Calculated properties

AgScZn14 in Amm2, No. 38; r2SCAN; Sc 3d partial density of states at the Fermi level per eV per Sc atom: 1.33; Ag 4d partial density of states at the Fermi level per eV per Ag atom: 0.047; Zn 3d partial density of states at the Fermi level per eV per Zn atom: 0.008
Ga2Se5Sn2 in Pna2_1, No. 33; r2SCAN+rVV10 shifted to the HSE06 gap; long-wavelength index of refraction: 3.03; high-frequency dielectric constant: 9.16; optical constant n at 589 nm: 3.77; zero-frequency electronic birefringence Δn(0): 0.198; birefringence at a wavelength of 589 nm: 0.792; photon energy hν at the 1 per micron onset of direct absorption: 2.01 eV
Ga3Nb5 in I4/mcm, No. 140; r2SCAN; volume: 16.8 Å^3/atom; vs experimental value: volume = 16.78 Å³/atom (diffraction)
manganese metavanadate (MnV2O6) in C2/m, No. 12; r2SCAN+U; valence-band effective DOS at room temperature: 5e+20 cm⁻³; spacing between the uppermost valence band and the next one of like spin: 0.55 eV; energy spacing ΔE between the α- and β-spin valence-band tops: 1.47 eV
Bi2Mg6Rh in Immm, No. 71; r2SCAN+rVV10; Rh 4d orbital occupancy per atom: 9.2; barycentre of the filled part of the Rh 4d band referenced to the Fermi energy: -1.93 eV; Bi 6s orbital occupancy per atom: 1.9; barycentre of the filled part of the Bi 6s band referenced to the Fermi energy: -11.23 eV; Bi 6p orbital occupancy per atom: 4.8; barycentre of the filled part of the Bi 6p band referenced to the Fermi energy: -2.71 eV
Sc3SeTe2 in C2/m, No. 12; r2SCAN; average Bader volume of Sc: 12.4 Å^3; average Bader volume of Te: 37.6 Å^3; average Bader volume of Se: 30.2 Å^3
In2Ni4Y3 in C2/m, No. 12; r2SCAN; Y 4d partial density of states at the Fermi level per eV per Y atom: 0.67; Ni 3d partial density of states at the Fermi level per eV per Ni atom: 0.54; In 5s partial density of states at the Fermi level per eV per In atom: 0.031; In 5p partial density of states at the Fermi level per eV per In atom: 0.52
AgBiYb in P6_3mc, No. 186; r2SCAN+rVV10; Yb 5d partial density of states at the Fermi level per eV per Yb atom: 0.15; Yb 4f partial density of states at the Fermi level per eV per Yb atom: 0.21; Ag 4d partial density of states at the Fermi level per eV per Ag atom: 0.019; Bi 6s partial density of states at the Fermi level per eV per Bi atom: 0.005; Bi 6p partial density of states at the Fermi level per eV per Bi atom: 0.087
MgRu5V4 in P4/mmm, No. 123; r2SCAN; ωp: 3.66 eV; rms band velocity at the Fermi level: 3.07 ×10⁵ m/s; resistivity–mean free path product (ρλ): 13.4 ×10⁻¹⁶ Ω m²; smallest intraband plasma frequency: 1.59 eV; maximum Drude plasma frequency: 4.33 eV; ρ × λ (best axis): 9.44 ×10⁻¹⁶ Ω m²
Ir4La3Mg7 in C2/m, No. 12; r2SCAN; ε′(633 nm): -2.4; absorptive part ε2 of the complex permittivity for 633 nm light: 21
AsCl6CsPb in P312, No. 149; r2SCAN+rVV10; electric field gradient (EFG) Vzz at arsenic nuclei: 0.186 ×10²¹ V/m²; ηQ(As): 0.00; size of the As NMR quadrupolar coupling CQ: 1.40 MHz; maximum arsenic nuclear quadrupole resonance (NQR) frequency: 0.700 MHz; electric field gradient (EFG) Vzz at chlorine nuclei: 11.6 ×10²¹ V/m²; ηQ(Cl): 0.62
CeF6Rb3 in Fm-3m, No. 225; HSE06; calculated lowest direct bandgap: 2.76 eV